MgZnO2 in Pmn21, +1.6% biaxial strain in the (001) plane, other dimensions held by DD-r²SCANH => calculated E_gap 4.59 eV [experimental value: Mg0.5Zn0.5O (alloy): band gap = 4.5 eV (film)]
trigonal LuCuSSe in P3m1, no. 156 by PBEsol => lowest Γ-point phonon frequency excluding acoustic modes (imaginary reported as negative) 79.98 cm-1, average κL at 300 K 4.947 W m-1 K-1, κ_lat ⊥ c at 300 K 5.558 W m-1 K-1, κph ∥ c at 300 K 3.725 W m-1 K-1, orientation-averaged phonon thermal conductivity at 300 K for isotopically pure material 4.966 W m-1 K-1
tetragonal Y3Zn2In intermetallic in P4/mmm, no. 123 by LDA => DOS near EF (about ±0.2 eV) 0.889 states/eV per atom
rhombohedral SrCaMg3Ga intermetallic in R3m, no. 160 by rMS-RPBEl => DOS near EF (about ±0.4 eV) 0.634 states/eV per atom, E_mix (ref. Ca2Mg3Ga and Sr2Mg3Ga, both R-3m) 2.521 meV per atom
Cu2InAlSe4 in I-4, +1.5% biaxial strain in the (001) plane, other dimensions held by r2SCAN => lowest Γ-point phonon frequency excluding acoustic modes (imaginary reported as negative) 61.14 cm-1
orthorhombic Ca2Y2AgAuSe2Te4 in Amm2, no. 38 by r2SCAN => harmonic mean of the directional hole effective masses 0.431 mₑ
monoclinic zinc titanium fluoride (ZnTiF6) in C2/m, no. 12 by PBEsol (remark: doubtful) => effective mass of electrons 8.16 mₑ
KMgZnBO3Cl2 in R3 by SevenNet-l3i5+D3(BJ) (machine-learned potential) => B0 29 GPa
monoclinic sodium lithium tantalum oxide (Na2LiTaO4) in Cm, no. 8 by r2SCAN (remark: doubtful) => effective mass of electrons 1.11 mₑ
cubic TiFeNiAl intermetallic in F-43m, no. 216 by PBEsol+DMFT => largest long-lived d-shell local moment in the paramagnetic state 0.497 Bohr magnetons, largest instantaneous d-shell moment m_inst 1.721 Bohr magnetons, quasiparticle mass enhancement 1.606
orthorhombic Sr4SbCl5 in Immm, no. 71 by HSE06 => calculated E_gap 2.06 eV
tetragonal SrPt2ZnMg intermetallic in I-4m2, no. 119 by LDA => mean atomic volume 19.5 Å^3/atom
rhombohedral B2NP in R3m, no. 160, +1.5% biaxial strain parallel to (0001) by HISS => calculated E_gap 1.71 eV
monoclinic ordered Al0.5Ga0.5TaO4 in Cm, no. 8 by HSE06+BSE => binding energy of the lowest zero-momentum exciton 1.350 eV, lowest bright exciton energy 4.973 eV, index of refraction at 589 nm (excitons included) 1.981
tetragonal ordered RhCo2Al0.5Ga2.5 in I4/mmm, no. 139 by SevenNet-l3i5 (machine-learned potential) => mean atomic volume 12.7 Å^3/atom
trigonal BaLaPt2Zn2 intermetallic in P-3m1, no. 164 by PBEsol => elastic constant C44 19.49 GPa, Hill-averaged Poisson ratio 0.399, speed of sound (longitudinal, polycrystalline) 3.077 km s⁻¹, S-wave velocity of the polycrystalline material 1.261 km s⁻¹, θD from elastic constants 148.6 K
Pt3Al in Pm-3m, -0.8% biaxial strain in the (110) plane by WC => calculated E_gap 0.00 eV
hexagonal Mn3Pt intermetallic in P63/mmc, no. 194, at the lattice parameters of Mn3Pb by HSE06 => lowest Γ-point phonon frequency excluding acoustic modes (imaginary reported as negative) -66.70 cm-1
rhombohedral ordered Cd0.5Hg0.25Zn0.25S in R3m, no. 160, uniaxially strained by +2% along [1-100] by PBEsol => lowest Γ-point phonon frequency excluding acoustic modes (imaginary reported as negative) 26.03 cm-1
hexagonal indium nitride (InN) in P-6m2, no. 187 by r2SCAN => ρ_calc 8.191 g/cm^3, average nearest-neighbor distance ⟨dNN⟩ 2.361 Å, cell parameter a 3.216 Å, lattice parameter c 2.916 Å, average distance from the In site to its 6 nearest neighbors 2.361 Å [experimental value: InN (P63mc): density = 6.81 g/cm³ (298 K)]
monoclinic Rh10SnPb intermetallic in C2/m, no. 12, uniaxially strained by +2% along [100] by PBEsol (remark: without LO-TO splitting) => maximum zone-center phonon frequency (no LO-TO splitting) 228 cm-1
triclinic FrRuCl2F4 in P-1, no. 2 by HSE12 (remark: not the ground state) => mean atomic volume 24.4 Å^3/atom
WMoRu4Rh2 in Amm2 by r2SCAN => DOS near EF (about ±0.2 eV) 0.607 states/eV per atom
PdAuCuIn in Pmmm by PET-OMat-S (machine-learned potential) => Hill shear modulus 33.99 GPa, polycrystalline Young's modulus (Hill) 93.40 GPa, Hill-averaged Poisson ratio 0.374, speed of sound (longitudinal, polycrystalline) 3.728 km s⁻¹, S-wave velocity of the polycrystalline material 1.674 km s⁻¹, θD from elastic constants 220.9 K
trigonal Ba3HfSnPbO9 in P3m1, no. 156 by r2SCAN => effective mass of electrons 0.28 mₑ
cubic Te in Pm-3m, no. 221, at 1.5 gigapascals by AM05 => mean atomic volume 30.7 Å^3/atom [experimental value: Te (P3121) at ambient pressure: volume = 33.99 Å³/atom (diffraction)]
tetragonal cadmium indium aluminum selenide (CdInAlSe4) in I-4, no. 82, at the lattice parameters of MgInAlSe4 by HSE06 => calculated E_gap 2.39 eV
monoclinic barium lead vanadium oxide (BaPb2V6O18) in C2, no. 5, sheared by +3% between the [001] and [010] axes by PBEsol => calculated E_gap 2.49 eV
K2HfTeO6 in Fm-3m, +2.4% uniaxial strain along [001], other dimensions held by PBEsol => lowest Γ-point phonon frequency excluding acoustic modes (imaginary reported as negative) 119.0 cm-1, average high-frequency dielectric constant 4.303, zero-frequency electronic refractive index (directional average) 2.074, optical anisotropy Δn (ne − no) 0.010
triclinic CuCdHgAs2O8 in P1, no. 1 by LDA => maximum local spin moment 0.000 Bohr magnetons
orthorhombic ordered PbSe0.6Te0.4 in Immm, no. 71, at 1 gigapascals by r²SCAN+rVV10 => mean atomic volume 30.4 Å^3/atom
orthorhombic Ag4Al intermetallic in Immm, no. 71 by r2SCAN => ρ_calc 9.058 g/cm^3, average nearest-neighbor distance ⟨dNN⟩ 2.835 Å, cell parameter a 2.912 Å, lattice parameter b 3.949 Å, lattice parameter c 14.62 Å, average distance from the Ag site to its 12 nearest neighbors 2.883 Å